Computed values

SnSi₃O₈ in #143 | r2SCAN | average volume per atom: 17.5 Å^3/atom
Ta₂CSi in #59, at 3 GPa | PBEsol | calculated energy band gap: 0.00 eV
HfZrVTe₆ in #156, +3% uniaxial strain along [1-100] | PBE+D3(BJ) | avg. transverse strain ε_T: -0.710 %
Hf₃SiO₈ in #12 | PBE | lowest Γ-point phonon frequency excluding acoustic modes (imaginary reported as negative): 59.52 cm-1 | mean electronic dielectric constant ε_∞: 4.546 | isotropically averaged refractive index n(λ → ∞): 2.132
CsLiZnF4 in P4/mmm, at 2 GPa | PBEsol | hole conductivity effective mass (directional harmonic mean): 1.536 m_e
CsPbI₂Br perovskite in #123 | PBEsol | ρ_calc: 4.855 g/cm³ | average nearest-neighbor distance: 3.284 angstrom | cell parameter a: 6.273 angstrom | unit-cell edge length c: 5.857 angstrom | minimum distance from Pb to any other atom: 2.928 angstrom
ZrSi₃O₈ in #12 | PBE | lowest Γ-point phonon frequency excluding acoustic modes (imaginary reported as negative): -86.70 cm-1 | mean electronic dielectric constant ε_∞: 4.141 | isotropically averaged refractive index n(λ → ∞): 2.035
PtCuGa₂ in #123 | PBE (remark: without LO-TO splitting) | highest-frequency Γ mode without LO–TO splitting: 234 cm-1
L12 Pt3In in Pm-3m, -1.6% biaxial strain in the (111) plane | SevenNet-l3i5 (machine-learned potential) | average volume per atom: 16.4 Å^3/atom [expt.: unstrained Pt3In (Pm-3m): volume 15.86 Å³/atom (diffraction)]
wurtzite BAs in P63mc | r2SCAN+rVV10 | average volume per atom: 13.6 Å^3/atom [expt.: BAs (F-43m): volume 13.63 Å³/atom (diffraction)]
Cd₃SeTe₂ in #156, on the lattice of Hg3SeTe2 | PBEsol | elastic constant C33: 68.60 GPa | elastic constant C44: 12.68 GPa | Voigt-Reuss-Hill Poisson ratio ν_VRH: 0.341 | aggregate compressional wave velocity V_P: 3.255 km s⁻¹ | S-wave velocity of the polycrystalline material: 1.600 km s⁻¹ | Debye characteristic temperature from elastic data: 167.5 K
InGa₃As₂Sb₂ in #6, -1% biaxial strain in the (001) plane | PBEsol | average volume per atom: 26.6 Å^3/atom
Ge₂C₃ in #160, at 6 GPa | rVV10 | cell parameter a: 2.882 angstrom | unit-cell edge length c: 45.87 angstrom | ρ_calc: 5.476 g/cm³ | average nearest-neighbor distance: 1.790 angstrom | shortest Ge–neighbor distance in the first coordination shell: 1.858 angstrom | distance from germanium to the furthest atom in its first coordination sphere: 2.523 angstrom
La₂PbSnO₆ in #148, +1.2% uniaxial strain along [11-20] | MACE-MPA-0 (machine-learned potential) | strain energy: 0.868 meV atom⁻¹ | axial stress under uniaxial loading (tensile positive): 1.399 GPa
Hf₃ZrCN₃ in #160, -0.5% uniaxial strain along [0001] | r2SCAN | density of states within about 0.2 eV of the Fermi energy: 0.279 states/eV per atom
Sn₂SSe in #123 | PET-OMAD-S (machine-learned potential) | E_f: -0.44 eV atom⁻¹
NaLiTa2O6 in R3 | PBEsol | elastic constant C13: 76.14 GPa | elastic constant C33: 241.2 GPa | elastic constant C44: 78.78 GPa | Voigt-Reuss-Hill Poisson ratio ν_VRH: 0.224 | aggregate compressional wave velocity V_P: 5.675 km s⁻¹ | S-wave velocity of the polycrystalline material: 3.383 km s⁻¹
Ge₂SbScS₅ in #156 | rev-vdW-DF2 | hole conductivity effective mass (directional harmonic mean): 1.319 m_e
Ti₂RuCu in #123 | r2SCAN | density of states within about 0.2 eV of the Fermi energy: 0.906 states/eV per atom | average Fermi velocity: 2.751 10⁵ m/s
RhCo11 in Pmm2, +4.5% biaxial strain in the (100) plane | PBEsol | density of states within about 0.4 eV of the Fermi energy: 1.123 states/eV per atom | spin polarization around the Fermi energy: -53.51 % | largest on-site spin moment: 1.709 μ_B | strain energy: 54.71 meV atom⁻¹ | average in-plane stress (tensile positive): 17.32 GPa
orthorhombic tridymite (SiO₂) in #20, -1.5% uniaxial strain along [010] | SevenNet-0+D3(BJ) (machine-learned potential) | strain energy: 0.762 meV atom⁻¹ | axial stress under uniaxial loading (tensile positive): -1.111 GPa
CoCuAl₅ in #8 | SCAN | calculated energy band gap: 0.00 eV
Hf3SnO8 in Amm2, -0.75% uniaxial strain along [001] | PBE | average volume per atom: 11.4 Å^3/atom
Sr₃ZrMoO₇ in #107 | WC | density of states within about 0.4 eV of the Fermi energy: 0.250 states/eV per atom | spin polarization around the Fermi energy: 6.84 %